{"compound": "Ti2ZnO", "space_group": "P21/m, #11", "system": "neutral Ti_i, relative to the pure elements, supercell of 32 atoms", "method": "PET-OMAD-S (machine-learned potential)", "ΔEf [eV]": 2.0}
{"compound": "Co2NiCu2", "space_group": "I4mm, #107", "method": "r2SCAN", "remark": "doubtful: it includes the strain energy of another functional's geometry", "formation energy [eV atom⁻¹]": 0.1}
{"compound": "BeTi", "space_group": "Pm-3m, #221", "system": "Cu_Ti, substituted fraction x = 1/32", "method": "r2SCAN", "length of lattice vector a [Å]": 2.922, "average bond length at the dopant site (8 nearest neighbors) [Å]": 2.431, "relative variation of the volume per atom [%]": -0.542}
{"compound": "LaIrH6", "space_group": "R-3m, #166", "system": "Hf_La, substituted fraction x = 1/4", "method": "DSH", "calculated max. energy gap near EF [eV]": 1.890, "calculated HOMO-LUMO gap [eV]": 0.000}
{"compound": "SrTi2O5", "space_group": "C2, #5", "system": "neutral V_Ti (site 3 of 3), 48-atom supercell", "method": "B3LYP", "calculated max. energy gap near EF [eV]": 2.526, "calculated HOMO-LUMO gap [eV]": 2.526, "total spin magnetic moment of the cell [μB]": 2, "largest local magnetic moment (spin contribution) [μB]": 0.881}
{"compound": "Bi2InSb3Te9", "space_group": "P3m1", "system": "neutral F interstitial, 45-atom cell", "method": "HSE06+D3(BJ)", "remark": "doubtful", "total spin magnetic moment of the cell [μB]": 1}
{"compound": "HfTi2Se6", "space_group": "P-31c", "method": "rev-vdW-DF2", "calculated Eg [eV]": 0.0}
{"compound": "tetragonal germanium(IV) oxide", "system": "Mo_Ge, substituted fraction x = 1/16", "method": "PBEsol", "remark": "doubtful: differences from other cells or methods may come from unequal k-meshes, smearings or other settings", "largest local magnetic moment (spin contribution) [μB]": 1.084}
{"compound": "MgMnPd6", "space_group": "I4mm, #107", "system": "(100) facet, slab thickness = 9.7 Å", "method": "r2SCAN", "average DOS within approximately ±0.2 eV of the Fermi level [states/eV per atom]": 0.748, "spin polarisation near the Fermi level [%]": -15.85, "largest local magnetic moment (spin contribution) [μB]": 4.260}
{"compound": "VGa3", "space_group": "I4/mmm", "system": "(100) surface, 3.7 Å film", "method": "PBEsol", "average DOS within approximately ±0.2 eV of the Fermi level [states/eV per atom]": 0.923, "largest local magnetic moment (spin contribution) [μB]": 1.479}
{"compound": "ScZrSnC", "space_group": "P-6m2, #187", "system": "N_C, substituted fraction x = 1/8", "method": "r2SCAN", "length of lattice vector a [Å]": 3.362, "c-axis lattice parameter [Å]": 14.70, "average bond length at the dopant site (6 nearest neighbors) [Å]": 2.284, "relative variation of the volume per atom [%]": -0.805}
{"compound": "K2VBr6", "system": "film, in (111) orientation,, ~12 Å thick, indexed on the ordered crystal's axes, outermost K replaced by Cs", "method": "PBEsol", "mean NN distance [Å]": 2.710, "distance between the outermost atomic planes [Å]": 8.851, "distance from a substituted site to the nearest host atom in the film [Å]": 3.594}
{"compound": "Mg3SnSe4", "space_group": "I-42m, #121", "method": "GW (G0W0@r2SCAN)", "calculated max. energy gap near EF [eV]": 1.990, "calculated HOMO-LUMO gap [eV]": 1.990}
{"compound": "Zr4GaN3", "space_group": "P63/mmc", "system": "neutral Zr vacancy (3-fold site), 48-atom cell", "method": "r2SCAN", "average DOS within approximately ±0.4 eV of the Fermi level [states/eV per atom]": 0.301}
{"compound": "BiInSe3", "space_group": "Pnma, #62", "system": "(010) facet, slab thickness = 4.1 Å", "method": "r2SCAN", "calculated Eg [eV]": 1.8, "lab value": "BiInSe3 (alloy, R-3m): band gap = 0.85 eV (film, optical)"}
{"compound": "FePdP", "space_group": "P4/nmm, #129", "method": "r2SCAN+rVV10", "atomic volume [Å³/atom]": 13}